Calculated properties

Crystal, Symmetry, Theory, Result, observed
tetragonal KLi2BN2, I4/mmm, hybrid DFT (HSE06), formation energy per atom -0.7 eV/atom, -
KBi3O4I2, Amm2, r²SCAN with spin-orbit coupling, "r2SCAN spin splitting at the valence band maximum 5 meV; CB-edge spin splitting Δc from r2SCAN 338 meV; αR (CBM, r2SCAN) 1.90 eV Å; fraction of the CBM spin texture along a single axis (r2SCAN) 56 %; r2SCAN overall share of conduction-band-edge spins along a single axis 51 %", -
trigonal KCu3S2, P-3m1, hybrid DFT (HSE06), computed minimum direct energy gap 2.83 eV; density ρ 3.26 g/cm³; energy relative to the most stable decomposition products -57 meV atom⁻¹, "KCu3S2 (CsAg3S2 type, C2/m): density = 4.46 g/cm³ (X-ray density, X-ray diffraction); KCu3S2 (C2/m): band gap = 1.46 eV (powder, UV-vis absorption)"
ThSbTe, P4/nmm, "PBEsol, Reuss's bound at 300 K", Reuss lower bound on the bulk modulus at T = 300 K from GGA-PBEsol 75.2 GPa, -